First-principles data

tetragonal ordered Cs0.5Rb0.5AgCdSe2 [P-4m2], 1/1 superlattice / HSE / electron effective mass m* 0.19 m_e
A-type lutetium sesquioxide / AK13 / electron effective mass m* 0.62 m_e
tetragonal CuHg2BS4 [I-4] / GGA-PBEsol (remark: doubtful: the gap is so narrow that the bands may be inverted) / electron effective mass m* 0.07 m_e
trigonal ordered Hf0.5Ti0.5S2 [P-3m1], 4/4 superlattice / r2SCAN+D3(BJ) / electron effective mass m* 1.09 m_e
triclinic YLuBi2O8 [P-1], 2/2 superlattice / GGA-PBEsol / electron effective mass m* 0.28 m_e
KAu2P [I-42d] / SCAN (remark: doubtful) / electron effective mass m* 0.39 m_e
monoclinic AgAl2S3Br [Cm] / HSE / electron effective mass m* 0.27 m_e
hexagonal ordered GaTe0.5S0.5 [P63mc] / GLLB-SC / electron effective mass m* 0.21 m_e
monoclinic ordered Mg0.25Cd0.25Zn0.25Hg0.25Se [Pm], 2/2 superlattice / GLLB-SC / electron effective mass m* 0.11 m_e
wurtzite zinc monosulfide [P63mc] / HSE / electron effective mass m* 0.20 m_e; vs measured: electron mass 0.28 m_e (experimental value quoted from Madelung's 1992 compilation)
monoclinic SrAgBiSe3 [P21/m] / r²SCAN / electron effective mass m* 0.28 m_e
monoclinic Ge4N4SO [Cm] / r²SCAN / electron effective mass m* 0.29 m_e
rhombohedral CsBiS2 [R3m] / r²SCAN / electron effective mass m* 0.26 m_e
CsAg2BrCl2 [Cmcm] / r²SCAN / electron effective mass m* 0.43 m_e
tetragonal Sr2OTe [P4/nmm] / HSE / electron effective mass m* 0.35 m_e
tetragonal ordered Cs0.5Na0.5ZnAs [P4mm] / r²SCAN / electron effective mass m* 0.11 m_e
rhombohedral Nb2Ru3Ge2 [R3m] / r²SCAN (remark: doubtful: the gap is so narrow that the bands may be inverted) / electron effective mass m* 0.29 m_e
hexagonal ordered Cs0.5K0.5BaSb [P-6m2], 2/2 superlattice / GGA-PBEsol / electron effective mass m* 0.26 m_e
orthorhombic WMnO4 [Cmcm] / r²SCAN (remark: not the ground state; doubtful) / electron effective mass m* 1.21 m_e
monoclinic ordered GeS0.25Se0.75 [Pm] / r2SCAN+rVV10 / electron effective mass m* 0.27 m_e
β-CuCNS [P63mc] / GGA-PBEsol / electron effective mass m* 0.77 m_e
monoclinic Mg3Cd3Se2Te4 [Cm] / GGA-PBEsol / electron effective mass m* 0.11 m_e
hexagonal potassium metaaluminate (KAlO2) [P63/mmc] / HLE17 / electron effective mass m* 0.51 m_e
tetragonal Li2Nb2FeRuPb2 [P-4m2], 2/2 superlattice / r²SCAN (remark: doubtful) / electron effective mass m* 0.44 m_e
rhombohedral perovskite cesium triiodogermanate / GGA-PBEsol (remark: doubtful: the k-mesh, or the interpolation on it, may be too coarse) / electron effective mass m* 0.22 m_e
Sn2SeS [P-1], 4 + 4 superlattice / r2SCAN+rVV10 / electron effective mass m* 0.20 m_e
monoclinic CsKCAs2 [Cm], 3/3 superlattice / r2SCAN+D3(BJ) (remark: doubtful) / electron effective mass m* 1.31 m_e
LiTlBr2Cl2 [P21/m], 2 + 2 superlattice / rev-vdW-DF2 / electron effective mass m* 0.36 m_e
orthorhombic AlGaSe3 [Pmm2], 1/1 superlattice / r2SCAN+D4 / electron effective mass m* 0.22 m_e
monoclinic ordered KRhSe0.5S1.5 [Cm] / HSE (remark: doubtful) / electron effective mass m* 0.56 m_e
rhombohedral CsSbTe2 [R3m] / r²SCAN / electron effective mass m* 0.16 m_e
chalcopyrite magnesium silicon arsenide / GGA-PBEsol / electron effective mass m* 0.35 m_e